Simulation summary

formula & space group & functional & result & measured \\
\hline
Re3S2I2Br3 & C2/m & DFT-PBE & formation energy per atom -0.46 eV per atom & - \\
TaCo3Ir & No. 65 & DFT-r2SCAN & maximum on-site magnetic moment 1.91 μ_B; μ0M 0.73 T; spin polarization ratio at the Fermi energy (absolute value) 49 %; energy of the lowest non-ferromagnetic order relative to the ferromagnetic state 88 meV per magnetic atom & - \\
Zr2V3Mn & R-3m & DFT-r2SCAN & formation energy per atom -0.07 eV per atom & - \\
KLaScOsO6 & P1 & DFT-r2SCAN & formation energy per atom -2.65 eV per atom & - \\
Ba2LaNbO6 & I4/m & DFT-r2SCAN & V/N 16.2 Å3/atom & Ba2LaNbO6 (C2/m): volume = 15.61 Å³/atom (300 K, diffraction) \\
Th3Ru2PtAl3 & P-62m & DFT-r2SCAN & formation energy per atom -0.84 eV per atom & - \\
Sc2Zr3Sb4 & No. 193 & DFT-r2SCAN & magnetization M 0.05 Bohr magnetons per atom & - \\
TiTa2Mo3Os2 & No. 115 & the learned potential PET-MAD, at its own relaxed structure and not DFT's & relaxed volume (MLIP only) 15.73 Å3/atom; MLIP formation energy of the MLIP-relaxed structure -0.334 eV per atom; MLIP hull distance at the MLIP-optimized geometry 70 meV per atom & - \\